DFT results

When hcp Ru in P63/mmc is calculated with PBEsol, the electronic density of states near the Fermi level (within about 0.2 eV) is 0.763 states/eV per atom and the mean Fermi speed is 7.008 10⁵ m/s.

When RhF₃(112̄0) surface in #167 (4.9 Å film) is calculated with PBEsol, the valence band maximum below the vacuum level is 7.02 eV.

We ran PBE on a neutral Al vacancy in RuPd4AlI2 in I4/mmm (32-atom cell, from the pure elements) (remark: doubtful: it includes the strain energy of another functional's geometry) and found that its energy of formation is 4.05 eV.

When PbSiGe₂(112̄0) surface in #156 (4.2 Å film) is calculated with PBEsol, the surface energy per unit area is 0.65 J/m².

When the (110) surface of chalcopyrite CuInSe2 in I-42d (8.2 Å film) is calculated with PBEsol, the surface energy per unit area is 0.41 J/m².

We ran LDA on B20 RuSi(001) surface (11.7 Å film) and found that its mean nearest-neighbor separation is 2.375 Å, its height difference between the highest and lowest nuclei in the film is 10.00 Å and its minimum distance between any two atoms is 2.358 Å.

When a Rb dopant on a Ba site in rhombohedral TiBaO₃ (under -1% of biaxial strain in the (0001) plane, 1 in 7) is calculated with SevenNet-l3i5 (machine-learned potential), the substitution energy E_sub is 4.27 eV.

We ran PBE0@PBE on a 2D sheet of CdCl₂ in #166 (2 layers) and found that its conduction band minimum below the vacuum level is 3.53 eV.

When CrS₂(110) surface in #122 (9.0 Å film) is calculated with vdW-DF-cx, the net magnetic moment μ is 0.67 μB per atom.

We ran r²SCAN on a (100) film of PdAg3 (about 10 Å thick, with Cd for the outermost Pd) and found that its workfunction is 4.13 eV.

We ran LDA on a Si dopant on a P site (next to 3 Ga and 1 In) in ordered In₀.₅Ga₀.₅P₀.₇₅As₀.₂₅ in #160 (1 in 12) (remark: doubtful: it includes the strain energy of another functional's geometry) and found that its substitution energy E_sub is 1.37 eV.

When a Bi dopant on a Ti site in TiSrO₃ in #123 (under -0.75% of biaxial strain in the (001) plane, 1 in 8) is calculated with PBEsol, the cell length a is 3.867 Å, the lattice constant c is 3.993 Å, the average of the 6 shortest interatomic distances from the doping site is 2.072 Å and the relative variation of the volume per atom is 2.026 %.

We ran HSE06 on TaBiTe₄(100) surface in #31 (7.7 Å film) and found that its calculated minimum vertical band gap is 1.062 eV.

When SnZrBa₂O₆ in #225 is calculated with rigid-ion Morse (force field), the arithmetic mean of the Voigt and Reuss shear moduli is 96.31 GPa, the E_VRH is 242.0 GPa, the E_mix (ref. BaZrO₃ and BaSnO₃, both Pm3̄m) is -0.746 meV atom⁻¹, the ν_H is 0.256, the v_L (polycrystal) is 6.625 km s⁻¹ and the S-wave velocity of the polycrystalline material is 3.792 km s⁻¹.

We ran SevenNet-0 (machine-learned potential) on CoMn(112̄0) surface in #187 (3.7 Å film) and found that its surface energy per unit area is 2.27 J/m².

When a (110) film of InAs (about 9 Å thick, with Sb for the outermost As) is calculated with PBE, the calculated band gap E_g is 0.65 eV.

We ran PBEsol on neutral interstitial Zr in ordered Hf₀.₅Zr₀.₅O₂ in #88 (24-atom cell, from the pure elements) and found that its energy of formation is 2.91 eV.

We ran PBE+D3(BJ) on β-GaSe in P63/mmc (under -0.8% of biaxial strain in the (0001) plane) and found that its cell length a is 3.737 Å and its lattice constant c is 16.16 Å. As measured, unstrained GaSe (P63/mmc) has a = 3.749, c = 15.907 Å.

When a neutral vacancy on the Ge sublattice (next to 1 Ge and 3 Sn) in ordered Sn₀.₃Ge₀.₃Si₀.₄ in #8 (30-atom cell, from the pure elements) is calculated with r²SCAN (remark: doubtful: it includes the strain energy of another functional's geometry), the energy of formation is 1.92 eV.

When a neutral N interstitial in MgGeNSb in P3m1 (36-atom cell) is calculated with PBEsol, the maximum host-atom displacement is 0.571 Å.

When ordered Hf₀.₅Ti₀.₅C(110) surface in #123 (6.7 Å film) is calculated with PBEsol, the surface energy per unit area is 1.88 J/m².

When a thin film exposing the (0001) face of IrRu (about 9 Å thick ({0001} on the underlying hexagonal axes)) is calculated with PBEsol, the electronic density of states near the Fermi level (within about 0.2 eV) is 0.914 states/eV per atom.

We ran PBEsol on Fe₄LaP₁₂ in #204 and found that its cell length a is 7.743 Å. As measured, it has a = 7.831 Å (powder X-ray diffraction).

When As substituting for Ge in PbGe in F-43m (1 in 16) is calculated with SevenNet-0 (machine-learned potential), the substitution energy E_sub is -0.46 eV.